Simulation summary

* BiAlSb2Te6 [R3m], +2.4% biaxial strain in (0001), no Poisson relaxation: r²SCAN+D4 calculated band gap 0.29 eV
* BN, sheet: r²SCAN+D3(BJ)-ATM (remark: without LO-TO splitting) top optical phonon 1373 cm⁻¹
* AgBiPCl, two-dimensional structure, biaxial strain ε∥ = +2%: PBEsol (remark: without LO-TO splitting) top optical phonon 303 cm⁻¹
* SnSiGe2O8 [C2/m], C2/m atomic arrangement with 33% mixed pairs: r2SCAN calculated band gap 2.43 eV
* Ga4PAs2Sb [R3m], +1% biaxial strain in the (0001) plane: GFN1-xTB (tight binding) energy relative to the unstrained cell 1.778 meV/atom, mean in-plane stress, positive in tension 1.144 GPa
* SrEu3O4 [Pm-3m]: r²SCAN+rVV10 net moment 2.62 μB per atom
* NiFe [R-3m], -2% [11-20] uniaxial strain: MACE-MPA-0 (machine-learned potential) volume 11.3 Å³ per atom [experimental value: unstrained NiFe (P4/mmm): volume 11.49 Å³/atom (diffraction)]
* Pb3Ge2Si [P3m1]: PBE+D3(BJ) density of states within about 0.2 eV of the Fermi level 0.152 states/eV per atom